{"compound": "trigonal AlNbN₂", "space_group": "P3̄m1", "method": "LDA", "formation energy [eV per atom]": -1.4}
{"compound": "PdAuCu2Sn2", "space_group": "I4mm", "system": "(100) surface, 8.0 Å film", "method": "PBE", "surface energy [J/m²]": 0.8}
{"compound": "cubic SnAuLi₂", "space_group": "F4̄3m", "method": "PBE+D3", "density of states within about 0.2 eV of the Fermi level [states/eV per atom]": 0.239, "mean Fermi velocity [10⁵ m/s]": 11.10}
{"compound": "2H-WSSe", "space_group": "P6₃mc", "system": "2D sheet, 3 layers", "method": "LDA", "calculated band gap [eV]": 0.4, "lab value": "WSSe (P3m1): optical gap = 1.84 eV (film, 1 layer, photoluminescence band centre)"}